Computed values

Within r2SCAN, CuRhSr (space group Imma, #74) is found to have a V/N of 18 Å3/atom. PbNi2Gd3 (space group Pmmn, #59) was studied in r2SCAN, where its density ρ equals 9.24 g cm⁻³, its energy relative to the most stable decomposition products equals 81 meV per atom, its atomisation energy per atom equals 4.44 eV per atom and its Fermi-level density of states equals 0.54 per eV per atom. MnPdGa4 (space group P42/mmc) was studied in r2SCAN, where its enthalpy of formation equals -0.3 eV per atom. Cu2SrS2 (space group I4_1/amd, #141) was studied in r2SCAN, where its density ρ equals 4.19 g cm⁻³, its energy relative to the most stable decomposition products equals 42 meV per atom and its atomisation energy per atom equals 4.18 eV per atom. Re4La2SrO12 (space group Pm, #6) was studied in r2SCANh, where its calculated band gap equals 2.2 eV. Measurements on SnO (P4/nmm) find a bulk modulus of 35 GPa (powder, energy-dispersive X-ray diffraction under pressure). SnO (space group Pbca) was studied in r2SCAN+rVV10, where its bulk modulus equals 20 GPa. Within r2SCAN, Co3Ni3C (space group P-31m) is found to have a V/N of 10 Å3/atom. Within r2SCAN, GaZrAg2 (space group Pmma, #51) is found to have a V/N of 18 Å3/atom. Within r2SCAN+U, Ni2MoO6 (space group C222) is found to have a net magnetization of 0.0 μ_B/atom. Within G₀W₀@r2SCAN, before the exciton, C13H7N3Se (space group P2_1, #4) is found to have a one-shot GW bandgap before subtracting the exciton binding energy of 2.16 eV. Within r2SCAN, Pt3Ga5 (space group P63/mmc) is found to have a V/N of 17 Å3/atom. Ba9B60O20 (space group C2) was studied in r2SCAN, where its V/N equals 10 Å3/atom.